First-principles data

crystal  space group  system  method  remark  result  observed
Li₂ZnSiO₄  Pc  -  PBE  -  density 3.37 g/cm³; energy above competing phases -35 meV/atom; cohesive energy 4.96 eV/atom  -
SnWO₄  I4₁md  -  r2SCAN+U  -  calculated band gap 0.87 eV  SnWO4 (β, P213): band gap = 2.7 eV (approximate)
PrScO₃  Pnma  -  PBE  4f moments left out  net moment 0.00 μB/atom  -
K₂AgF₄  P2₁/c  -  PBEsol  -  width of the frontier d band 0.49 eV; strongest hopping in the frontier d bands 0.080 eV; dimensions in which the strong hoppings join the ions 1; spread of the frontier d orbitals' levels 0.00 eV  -
K6Mn2Mo5O20  P1  -  r2SCAN+U  -  calculated least direct gap 2.91 eV  -
GaTeBr  P-3m1  -  HSE06  -  calculated band gap 2.33 eV  -
FeCoBeP  P4/nmm  -  PBE  -  volume 9.3 Å³/atom  -
Cs2KSbF6  P4/nmm  -  r2SCAN+rVV10  -  net moment 0.00 μB/atom  -
AuIn2SnP3  P3m1  -  r2SCAN+rVV10  -  volume 26.6 Å³/atom  -
YZnSn₂  P4/nmm  -  r2SCAN  -  net moment 0.00 μB/atom  -
MgHf₄OsRh₄  R3̄m  -  PBE  -  density 13.03 g/cm³; energy above competing phases 12 meV/atom; cohesive energy 6.65 eV/atom; states at Fermi level 0.52 per eV per atom  -
AgPdF₆  P1̄  -  r2SCAN  -  energy of formation -1.42 eV/atom  -
chalcopyrite AgInTe₂  -  -  r2SCAN  -  density 5.82 g/cm³; energy above competing phases -37 meV/atom; cohesive energy 2.83 eV/atom  density = 6.12 g/cm³ (chalcopyrite, X-ray), cohesive energy = 2.68 eV per atom (heat of atomization)
CsVF₄  Pmmn  -  r2SCAN+U  the magnetic order is undecided  net moment 0.00 μB/atom  -
LaNi₂Be₃  P6/mmm  -  r2SCAN  -  shear modulus 41 GPa; Young's modulus 109 GPa  -
Ca₃(CN₂)Te₂  C2/m  -  DD-RSH-CAM with spin-orbit coupling  -  calculated band gap 2.71 eV  -
Ag₃F₈  C2/m  -  r2SCAN  -  volume 16.7 Å³/atom  Ag3F8 (P21/c): volume = 13.71 Å³/atom (diffraction)
BaSbSe2F  P-1  -  HSE06  -  calculated least direct gap 2.11 eV  -
CsZnAs  P6₃/mmc  start: r²SCAN  G0W0 from r2SCAN  -  least direct gap by G0W0 from r2SCAN 1.41 eV; excess of the least direct gap over the band gap by G0W0 from r2SCAN 0.03 eV  -
hexagonal La₂O₃  P3̄m1  -  r2SCAN  -  calculated least direct gap 4.35 eV  La2O3 (C-form, Ia-3): optical gap = 5.6 eV (film, onset of strong absorption, UV absorption edge)
NaScO2  Fd-3m  -  PBEsol, quasi-harmonic to first order  -  mean linear thermal expansion at 300 K by PBEsol 13.5 10⁻⁶/K; mean linear thermal expansion from 300 to 1000 K by PBEsol 15.3 10⁻⁶/K; mean Grüneisen parameter at 300 K by PBEsol 1.63; thermal pressure coefficient at 300 K by PBEsol 4.76 MPa/K  -
CrF₃  Imma  -  r2SCAN+U  -  energy of formation -3.03 eV/atom  CrF3 (R-3c): formation enthalpy = -1159 kJ/mol (298 K)
W2Co3Be  Cmcm  no spin  r2SCAN  -  energy of formation 0.03 eV/atom  -
GdHg6Sn  Fm-3m  -  r2SCAN  -  density 12.34 g/cm³; energy above competing phases 96 meV/atom; cohesive energy 1.38 eV/atom; states at Fermi level 0.38 per eV per atom  -